Ba3Mn2O8 (R-3m)
functional: r²SCAN
mean atomic volume: 16 Å³ per atom
measured: volume = 15.53 Å³/atom (295 K, diffraction)

N2ScZr (R-3m)
functional: r²SCAN
mean atomic volume: 12 Å³ per atom

Ba4GaI3 (C2/m)
functional: r2SCAN+rVV10
mean atomic volume: 43 Å³ per atom

CaMg5P4 (P-3m1)
functional: r²SCAN
mean atomic volume: 20 Å³ per atom

Zr2O (P-3m1)
functional: r²SCAN
mean atomic volume: 16 Å³ per atom

Na8O6Sn (P63cm)
functional: r²SCAN
mean atomic volume: 15 Å³ per atom

MgO6Sb2 (P42/mnm)
functional: HSE06
mean atomic volume: 11 Å³ per atom
measured: volume = 10.97 Å³/atom (diffraction)

stillwellite-type BBaO5P
functional: r²SCAN
mean atomic volume: 13 Å³ per atom
measured: volume = 12.77 Å³/atom (diffraction)

ScIn2S4 (Imma)
functional: r²SCAN
mean atomic volume: 23 Å³ per atom

BaGeMg3N4 (P-1)
functional: r²SCAN
mean atomic volume: 14 Å³ per atom

Nb2W3 (I4/mmm)
functional: r2SCAN+rVV10
mean atomic volume: 17 Å³ per atom

PtSSe (P3m1)
functional: r²SCAN
mean atomic volume: 22 Å³ per atom